DFT results

## ZrTiC2 in P4/mmm, 1 + 1 superlattice
r2SCAN results
resistivity ρ at 300 K: 25.9 μΩ cm

## MoP in P-6m2, +1.5% biaxial strain in the (10-10) plane
PBEsol results
resistivity ρ at 300 K: 11.2 μΩ cm

## body-centered cubic Na, biaxially strained by -1% in the (110) plane
PBEsol results
resistivity ρ at 300 K: 3.5 μΩ cm
observed: unstrained Na (bcc, Im-3m): resistivity 4.2 μΩ cm (273 K)

## VNbCN in P3m1
r2SCAN results
resistivity ρ at 300 K: 28.9 μΩ cm

## Ni2Si in I4/mmm
r2SCAN results
resistivity ρ at 300 K: 5.3 μΩ cm
observed: Ni2Si (orthorhombic, Pnma): resistivity 25 μΩ cm (approximate)

## AlB2-type MgB2 in P6/mmm, -2.4% biaxial strain in the (11-20) plane, other dimensions held
r2SCAN results
resistivity ρ at 300 K: 5.2 μΩ cm
observed: unstrained MgB2 (P6/mmm): resistivity 9.6 μΩ cm (polycrystal, 300 K)

## NbMo3 in #123
PBEsol results
resistivity ρ at 300 K: 4.5 μΩ cm

## purple plague (AuAl2)
PBEsol results
resistivity ρ at 300 K: 5.7 μΩ cm
observed: resistivity 8 μΩ cm

## TiNbAl2 in #139
PBEsol results
resistivity ρ at 300 K: 24.8 μΩ cm

## MoZr3N4 in #187
PBEsol results
resistivity ρ at 300 K: 114.1 μΩ cm

## NiAs-type NiTe
r2SCAN results
resistivity ρ at 300 K: 19.4 μΩ cm

## Pt in #225, +2.4% shear, axes [110] and [001]
PBEsol results
resistivity ρ at 300 K: 8.1 μΩ cm
observed: unstrained Pt (Fm-3m): resistivity 10.6 μΩ cm (wire)